Simulation summary

r²SCAN run on scandium palladium germanide Sc₂Pd₂Ge₃ (#63), lattice parameters set to Sc₂Ni₂Ge₃ values finished: density of states within about 0.4 eV of the Fermi level = 0.387 states/eV per atom
GAM run on Mo2C (Pnma), on the lattice of Nb2C finished: density of states within about 0.4 eV of the Fermi level = 0.700 states/eV per atom
HSE06 run on In₄B₂N₃As₃ (#156) finished: density of states within about 0.4 eV of the Fermi level = 0.170 states/eV per atom
optPBE-vdW run on NbS₂ (niobium disulfide) (#205) finished: density of states within about 0.4 eV of the Fermi level = 1.030 states/eV per atom, energy relative to the P63/mmc structure = 389.9 meV/atom
BEEF-vdW run on NbCo₃ intermetallic (#166) finished: density of states within about 0.4 eV of the Fermi level = 1.084 states/eV per atom
rev-vdW-DF2 run on Sc₂Cu₂YTe₂O₄ (#139) finished: density of states within about 0.4 eV of the Fermi level = 0.144 states/eV per atom
PBEsol run on La9Mn2Sn3 (P-3m1) finished: density of states within about 0.4 eV of the Fermi level = 0.762 states/eV per atom
PBEsol run on MnCo₇ intermetallic (#123) finished: density of states within about 0.4 eV of the Fermi level = 1.459 states/eV per atom, spin polarisation near the Fermi level = -24.30 %, highest zone-centre vibration of the computed cell = 278.1 cm⁻¹, largest spin moment on one atom = 2.399 μB
r²SCAN run on zirconium titanium sulfide ZrTi₅S₈ (#65), [001] axis strained uniaxially by +3% finished: density of states within about 0.4 eV of the Fermi level = 0.735 states/eV per atom, uniaxial stress, positive in tension = 4.481 GPa
LDA run on YIrAgAl₅ intermetallic (#12), [010] axis strained uniaxially by +2% finished: density of states within about 0.4 eV of the Fermi level = 0.346 states/eV per atom
PBEsol run on vanadium titanium silicide V₂Ti₃Si₄ (#14), (001) biaxial strain, ε∥ = +1.5%, ε⊥ = 0 finished: density of states within about 0.4 eV of the Fermi level = 0.561 states/eV per atom, energy relative to the unstrained cell = 7.755 meV/atom, mean in-plane stress, positive in tension = 5.682 GPa
r²SCAN run on Ni2Mo3O8 (P63mc), -1% uniaxial strain along [0001] (remark: doubtful: a label or description may not fit the structure that was computed) finished: density of states within about 0.4 eV of the Fermi level = 0.268 states/eV per atom, spin polarisation near the Fermi level = -61.22 %, largest spin moment on one atom = 1.645 μB, energy relative to the unstrained cell = 0.731 meV/atom, uniaxial stress, positive in tension = -1.715 GPa; vs experiment: unstrained Ni2Mo3O8 (hexagonal, polar honeycomb M2Mo3O8 type, P63mc): ordered moment = 1.1 μB (single crystal, for Ni, 2 K, single-crystal neutron diffraction)